Simulation summary

Task: estimate the GGA-PBEsol result for Cu2Al3 in Immm.
Answer: length of lattice vector a 2.732 Å, b lattice parameter 3.624 Å, unit-cell parameter c 13.96 Å, density ρ 5.000 g cm⁻³, average nearest-neighbour interatomic distance 2.631 Å and shortest interatomic distance 2.623 Å

Q: What does GGA-PBE give for TiW2 in Cmmm, no. 65?
A: The length of lattice vector a is 3.172 Å, the b lattice parameter is 13.47 Å, the unit-cell parameter c is 4.523 Å, the density ρ is 14.28 g cm⁻³, the average nearest-neighbour interatomic distance is 2.707 Å and the shortest interatomic distance is 2.690 Å.

Task: estimate the GGA-PBEsol result for PdNi3 in Pmmm, no. 47.
Answer: length of lattice vector a 2.574 Å, b lattice parameter 3.487 Å, unit-cell parameter c 5.136 Å, density ρ 10.18 g cm⁻³, average nearest-neighbour interatomic distance 2.457 Å and shortest interatomic distance 2.393 Å

Q: What does GGA-PBE give for InGaPSb in P3m1, no. 156?
A: The length of lattice vector a is 4.284 Å and the unit-cell parameter c is 14.21 Å.

Task: estimate the GGA-PBEsol result for La3NbO7 in Cmcm, no. 63.
Answer: length of lattice vector a 11.10 Å, b lattice parameter 7.484 Å, unit-cell parameter c 7.734 Å, density ρ 6.427 g cm⁻³, average nearest-neighbour interatomic distance 2.148 Å and La–neighbour distance averaged over the 4 closest atoms 2.403 Å
As measured, La3NbO7 (Cmcm) has a = 11.167, b = 7.629, c = 7.753 Å (diffraction, on the paper's own axes).

Q: What does GGA-PBEsol give for zirconium titanate in C2/m, no. 12?
A: The length of lattice vector a is 10.87 Å, the b lattice parameter is 3.911 Å, the unit-cell parameter c is 7.715 Å, the density ρ is 4.394 g cm⁻³, the average nearest-neighbour interatomic distance is 1.952 Å and the β (conventional cell) is 110.6 deg.
When ZrTiO4 (orthorhombic, Pbcn) is measured, the density is 5.15 g/cm³ (theoretical density from unit cell).

Q: What does rev-vdW-DF2 give for SnGe3Se4 in P2_1/m, no. 11?
A: The length of lattice vector a is 8.384 Å, the b lattice parameter is 4.030 Å, the unit-cell parameter c is 12.13 Å, the density ρ is 5.505 g cm⁻³, the average nearest-neighbour interatomic distance is 2.668 Å and the β (conventional cell) is 106.2 deg.

Q: What does rev-vdW-DF2 give for SiC in P-6m2?
A: The length of lattice vector a is 3.097 Å, the unit-cell parameter c is 6.645 Å, the density ρ is 2.412 g cm⁻³, the average nearest-neighbour interatomic distance is 1.788 Å and the avg. interlayer spacing is 3.323 Å.
In experiments on SiC (hexagonal, P63mc), the density is 3.21 g/cm³ (293 K).